crystal & space group & system & theory & remark & volume [Å³ per atom] & experiment \\
\hline
TaNb2MoCo8 & P3m1 & - & PBEsol & - & 12 & - \\
Ta₃Ni₄ & I4/mmm, No. 139 & biaxially strained by -0.8% in the (110) plane & SevenNet-l3i5 (machine-learned potential) & - & 14 & - \\
Pt₂Ag₃ & I4/mmm, No. 139 & - & EAM (force field) & - & 16 & - \\
SrAuSn₂ & Cmcm, No. 63 & -1% uniaxial deformation along [100] & r²SCAN & - & 28 & - \\
SnBiTe₃ & P2₁/m, No. 11 & - & PET-MAD-S 1.6 (machine-learned potential) & - & 35 & - \\
Sc₃SnP₂ & P6₃/mmc, No. 194 & - & rMS-RPBEl & - & 21 & - \\
Y₂Co₈SiGe & Immm, No. 71 & - & r²SCAN & - & 14 & - \\
PrAgAl3 & I4mm & -0.75% biaxial strain in the (100) plane & PBEsol & - & 20 & - \\
PbTi₃O₇ & P2₁/m, No. 11 & -3% uniaxial deformation along [100] & r²SCAN & - & 12 & - \\
Y₂Ni₄AlGe₃ & P4̄m2, No. 115 & +1.5% uniaxial deformation along [100] & SevenNet-0 (machine-learned potential) & - & 16 & - \\
UPtSn & P6̄2m, No. 189 & +0.5% uniaxial deformation along [11̄00] & PET-OMat-S (machine-learned potential) & - & 22 & unstrained UPtSn (F-43m): volume = 24.14 Å³/atom (diffraction) \\
HfV4C4P & I4/mmm & - & r²SCAN & - & 11 & - \\
Pb₂CdH₆ & I4/mmm, No. 139 & - & SCAN+rVV10 & - & 12 & - \\
Ca₄HgPb₂ & R3̄m, No. 166 & - & PBEsol+D3(BJ) & - & 29 & - \\
copper cadmium germanium sulfide & C2, No. 5 & - & r²SCAN & - & 20 & Cu2CdGeS4 (Pmn21): volume = 19.85 Å³/atom (diffraction) \\
MnCo5Tl6 & Cmmm & - & r²SCAN & doubtful: it relaxed to a cell whose proportions differ from the given one's by over 8% & 19 & - \\
CsHgCoH6 & P312 & at 3 GPa & HSE06 & - & 13 & - \\
8H-silicon carbide & - & biaxially strained by -2.4% in the (112̄0) plane & LDA & - & 10 & unstrained SiC (8-layer polytype, P63mc): volume = 10.34 Å³/atom (diffraction) \\
BaCaSn₂O₆ & P4/mmm, No. 123 & - & MACE-MPA-0 (machine-learned potential) & - & 14 & - \\
B₃Al₄As₆Sb & Imm2, No. 44 & - & HSE06 & - & 19 & - \\
CaZrWO₆ & P312, No. 149 & - & PET-OMat-S (machine-learned potential) & - & 14 & - \\
TiNi₅ & F4̄3m, No. 216 & - & r²SCAN & - & 11 & - \\
SrAt2 & P-3m1 & - & r²SCAN+D3(BJ) & - & 49 & - \\
Cu₂MnZrS₄ & Fmm2, No. 42 & - & PBEsol & - & 19 & - \\
Sr2HfSe4 & P21/m & - & HSE06 & - & 31 & - \\
rutile niobium dioxide & - & - & r²SCAN & - & 12 & NbO2 (I41/a): volume = 11.68 Å³/atom (diffraction) \\
MnFePtNi₉ & P4mm, No. 99 & - & PET-OMat-S (machine-learned potential) & - & 11 & - \\
LiCo2IO6 & R3 & +1.5% biaxial strain in the (10-10) plane & CHGNet 0.3.0 (machine-learned potential) & doubtful: the cells may differ in a second way, such as a distortion that only some of them made, so their differences needn't come from the stated change & 11 & - \\
AgCuCoSn & Pmmm, No. 47 & - & HSE06 & - & 15 & - \\
GeCl₃F₃Si & C2/m, No. 12 & pressure: 2 GPa & HSE06+D3 & - & 21 & - \\
RuCo3NiAg3 & P1 & P1 order with 53% unlike pairs & r²SCAN & doubtful & 14 & - \\
YLuZr6Cu4 & I4mm & - & HSEsol & - & 20 & - \\